DFT results

| Compound | Space group | System | Functional | Remark | Result | expt. |
|---|---|---|---|---|---|---|
| Rb2ZrF6 | P-3m1 | - | HSE03 | - | computed lowest direct band-gap energy E_dir 8.718 eV | - |
| ZrNbN2 | Pmmn, orthorhombic | - | LAK | doubtful: it includes the strain energy of another functional's geometry | E − E(Pmma ordering) -22.49 meV per atom | - |
| ZrSiO4 | Cmmm | - | r2SCAN+rVV10 | doubtful: it includes the strain energy of another functional's geometry | enthalpy of formation -3.19 eV/atom | ZrSiO4 (α, I41/amd): formation enthalpy -2031.2 kJ/mol, or -3.5087 eV/atom (298 K) |
| VPt2Se4Te2 | P-3m1, trigonal | - | PBE+D3(BJ) | - | a-axis length 3.810 Å; c-axis lattice parameter 15.47 Å; crystal density 8.642 g/cc; average nearest-neighbor distance ⟨dNN⟩ 2.581 Å; smallest first-neighbour distance of selenium 2.567 Å; distance from selenium to the furthest atom in its first coordination sphere 2.574 Å | - |
| MgZnSnO4 | Imma, orthorhombic | - | PBEsol | - | softest optical mode frequency at q = 0 (negative if unstable) 121.5 cm⁻¹ | - |
| Ga3AlN2As2 | Cm, monoclinic | - | SevenNet-0 (machine-learned potential) | - | enthalpy of formation -0.16 eV/atom | - |
| rutile-type SiO2 | - | - | LDA | - | atomic volume 7.6 Å^3/atom | volume 7.75 Å³/atom (diffraction) |
| Cr2IBr5 | - | sheet, +2% biaxial strain in its plane | HSEsol | - | computed bandgap energy 2.80 eV | - |
| NdBi2O4Br | P4/mmm, tetragonal | - | PBE | - | net magnetic moment μ 0.37 Bohr magnetons per atom | - |
| δ-TiCu | P4/mmm | - | PET-OMat-S (machine-learned potential) | doubtful: it relaxed to a cell whose proportions differ from the given one's by over 8% | softest optical mode frequency at q = 0 (negative if unstable) 197.3 cm⁻¹ | - |
| WIr2Al | Fm-3m | - | PBE | - | enthalpy of formation -0.14 eV/atom | - |
| In2Ga2Se3Te | P3m1 | - | r2SCAN+D3(BJ) | - | a-axis length 3.964 Å; c-axis lattice parameter 33.44 Å; crystal density 5.354 g/cc; average nearest-neighbor distance ⟨dNN⟩ 2.584 Å; smallest first-neighbour distance of gallium 2.439 Å; distance from gallium to the furthest atom in its first coordination sphere 2.636 Å | - |
| rhombohedral Sb | R-3m, rhombohedral | -1.2% uniaxial strain along [0001] | PBEsol | - | strain energy 0.705 meV per atom; uniaxial stress σ (positive in tension) -0.545 GPa | - |
| GeSi2N4 | P2_1/m, monoclinic | - | PBEsol | - | softest optical mode frequency at q = 0 (negative if unstable) 135.2 cm⁻¹; average high-frequency dielectric constant 4.547; zero-frequency electronic refractive index (directional average) 2.132 | - |
| ordered In0.5Ga0.5Sb | Ima2, orthorhombic | - | PBEsol | - | atomic volume 31.6 Å^3/atom | - |
| ordered PbSe0.5Te0.5 | R-3m, rhombohedral | at 1 GPa | PBEsol | without LO-TO splitting | highest Γ-point phonon frequency 126 cm⁻¹ | - |
| VWN2 | Pmm2, orthorhombic | - | r2SCAN | - | mean density of states in a window of roughly ±0.2 eV centred on EF 0.477 states/eV per atom | - |
| BiAlO3 | R-3c | - | PW91 | - | enthalpy of formation -2.12 eV/atom | - |
| ordered MoSe0.5Te1.5 | Imm2, orthorhombic | - | optB86b-vdW | - | mh* (harmonic average over directions) 1.421 m0 | - |
| Na2LiAlH6 | Fm-3m, cubic | - | PBE | - | CBM effective mass 0.54 m0 | - |
| ZrCl | - | sheet, +0.8% biaxial strain in its plane | LDA | - | strain energy 1.358 meV per atom; mean normal membrane stress (tension positive) 1.079 N/m | - |
| Cd5Ga3 | Pmmm | on the lattice of In5Ga3 | PBE | - | mean density of states in a window of roughly ±0.2 eV centred on EF 0.417 states/eV per atom | - |
| HgCdSSe | Pmm2, orthorhombic | - | PBEsol | doubtful | G_Hill 14.67 GPa; Hill-averaged Young's modulus 40.47 GPa; Poisson's ratio νH in the Hill approximation 0.379; longitudinal sound velocity vl (polycrystalline) 3.384 km s⁻¹; transverse acoustic velocity vT in polycrystalline form 1.492 km s⁻¹; Debye temperature derived from elastic moduli 167.7 K | - |
| ordered Sn0.0625Ge0.0625Si0.875 | P-42m, tetragonal | - | GFN1-xTB (tight binding) | - | G_Hill 41.79 GPa; Hill-averaged Young's modulus 107.3 GPa; C11 123.8 GPa; C12 61.34 GPa; C13 62.27 GPa; C33 124.0 GPa | - |
| ScAlO3 | R3m, rhombohedral | +2% uniaxial strain along [11-20] | PBEsol | - | mh* (harmonic average over directions) 0.879 m0; strain energy 2.555 meV per atom; uniaxial stress σ (positive in tension) 4.018 GPa | - |
| Ge3Si5 | Pmm2 | - | Tersoff (force field) | - | softest optical mode frequency at q = 0 (negative if unstable) 123.9 cm⁻¹ | - |
| SeS2 | C2, monoclinic | -2% biaxial strain in the (010) plane | PBE+D3(BJ) | - | strain energy 4.012 meV per atom; average in-plane stress (tensile positive) -1.371 GPa | - |
| GdPtHgCd | F-43m, cubic | - | PBE | - | a-axis length 7.042 Å; crystal density 12.66 g/cc; average nearest-neighbor distance ⟨dNN⟩ 3.049 Å; smallest first-neighbour distance of platinum 3.049 Å; distance from platinum to the furthest atom in its first coordination sphere 3.049 Å | - |
| hexagonal close-packed Pt | - | - | PBE | - | crystal density 20.59 g/cc; average nearest-neighbor distance ⟨dNN⟩ 2.761 Å; a-axis length 2.761 Å; c-axis lattice parameter 4.765 Å; minimum Pt–neighbor distance d_min 2.761 Å | Pt (Fm-3m): density 21.45 g/cm³ (pure) |
| VSnSe4 | P2/m, monoclinic | +3.6% uniaxial strain along [001] | LDA | - | mean density of states in a window of roughly ±0.2 eV centred on EF 0.584 states/eV per atom; spin polarisation in the vicinity of the Fermi level 1.36 %; largest local spin magnetic moment μ_spin 0.229 Bohr magnetons | - |
| TiTaSiGe | Pmm2, orthorhombic | - | r2SCAN | - | distance from silicon to the furthest atom in its first coordination sphere 2.714 Å | - |
| WMoS2Te2 | P3m1, trigonal | +6.75% shear strain between [1-100] and [11-20] | rev-vdW-DF2 | - | strain energy 21.04 meV per atom; shear stress τ 4.606 GPa | - |